GGA-PBEsol gives TaVO5 [Cm, no. 8] (under uniaxial strain of +4.5% in the [100] direction) a hole mass (harmonic mean over directions) of 2.360 m_e, an energy relative to the unstrained cell of 15.63 meV/atom and a uniaxial stress, positive in tension of 8.817 GPa.
SevenNet-l3i5 (machine-learned potential) predicts that MgTiO3 [Pm-3m] has a lowest optical phonon at the zone centre (negative if imaginary) of -281.8 cm⁻¹.
mBJ gives SnGeO4 [Cmmm, no. 65] (under uniaxial strain of -1.5% in the [001] direction) a computed band gap of 3.03 eV.
PW91 predicts that a free-standing 2D crystal of CdF2 (strained +1% along both in-plane axes) has an electron affinity of 4.95 eV.
GGA-PBEsol gives alpha-Li3N ((0001) biaxial strain, ε = -1%) an energy relative to the unstrained cell of 1.145 meV/atom and a mean in-plane stress, positive in tension of -1.658 GPa.
PET-OMAD-S (machine-learned potential) predicts that Nb5Al2C3 [R-3m, no. 166] (remark: without LO-TO splitting) has a top optical phonon of 636 cm⁻¹.
HSE06@PBE predicts that Ca2HfZrO6 [I4/m] has a computed band gap of 5.86 eV.
GGA-PBEsol predicts that a free-standing 2D crystal of In2Ga2Se3Te (strained +1.5% along both in-plane axes) has a mean distance to the nearest neighbour of 2.538 Å, a height between the outermost atoms of 5.255 Å, a shortest distance from Te to its first shell of neighbours of 2.638 Å and a longest distance from Te to its first shell of neighbours of 2.803 Å.
GGA-PBEsol gives BaCaMgTeO6 [F-43m, no. 216] (constrained to the BaSrMgTeO6 lattice) (remark: doubtful) a hole mass (harmonic mean over directions) of 1.132 m_e.
PET-MAD-S 1.6 (machine-learned potential) predicts that Cs2WTlF6 [Fm-3m, no. 225] has a lowest optical phonon at the zone centre (negative if imaginary) of -56.51 cm⁻¹.
Measurements on AlSb (F-43m) find a bulk modulus of 56 GPa. rev-vdW-DF2 predicts that wurtzite AlSb [P6_3mc, no. 186] has a bulk modulus of 51 GPa.
Measurements on Ta2O5 (Amm2) find a band gap of 4.0 eV (powder, diffuse reflectance). PBE0@PBE predicts that Ta2O5 [I4/mmm, no. 139] has a computed smallest direct gap of 4.099 eV.
GGA-PBEsol predicts that Sr2PbTiO6 [P4/mmm, no. 123] has an energy of formation of -2.46 eV per atom.
GGA-PBE gives Li2TaVO6 [P4/m] an energy of formation of -2.38 eV per atom.
PBE+D3(BJ) gives W3VS4Te4 [P3m1] an energy of formation of -0.52 eV per atom.
MACE-MPA-0 (machine-learned potential) predicts that FeCo2PtNi4 [P-4m2] has a shear modulus (Hill average) of 102.8 GPa, a Young's modulus (Hill average) of 265.2 GPa, an elastic constant C11 of 301.6 GPa, an elastic constant C12 of 162.4 GPa, an elastic constant C13 of 168.8 GPa and an elastic constant C33 of 296.6 GPa.
PET-OMAD-S+D3(BJ) (machine-learned potential) predicts that TlGaSSe [P-6m2] (-1% uniaxial strain along [1-100]) has an energy relative to the unstrained cell of 0.446 meV/atom and a uniaxial stress, positive in tension of -0.629 GPa.
rev-vdW-DF2 gives h-BN ([11-20] axis strained by -3%, remaining dimensions unchanged) a mean electron mass of 0.53 electron masses.
PET-MAD-S 1.6 (machine-learned potential) gives wurtzite HgSe [P63mc] a lowest optical phonon at the zone centre (negative if imaginary) of 24.65 cm⁻¹.
PBEsol+D3(BJ) predicts that BaZrTe6 [Amm2, no. 38] ((001) biaxial strain, ε = +1.5%) has a density of states within about 0.2 eV of the Fermi level of 0.440 states/eV per atom.
PBE+D3(BJ) gives VSnSe4 [P-3m1, no. 164] (under uniaxial strain of +0.75% in the [11-20] direction) a volume of 22.4 Å³ per atom.
DFT-LDA gives InAlO3 [P63/mmc] (+2% biaxial strain in the (10-10) plane) a computed band gap of 2.31 eV.
GW (G₀W₀@PBE) predicts that SnSiO4 [Cmmm, no. 65] ((001) biaxial strain, ε = -1%) has a computed band gap of 4.34 eV.
GGA-PBEsol predicts that In2BP2As [P3m1, no. 156] has a volume of 21.4 Å³ per atom.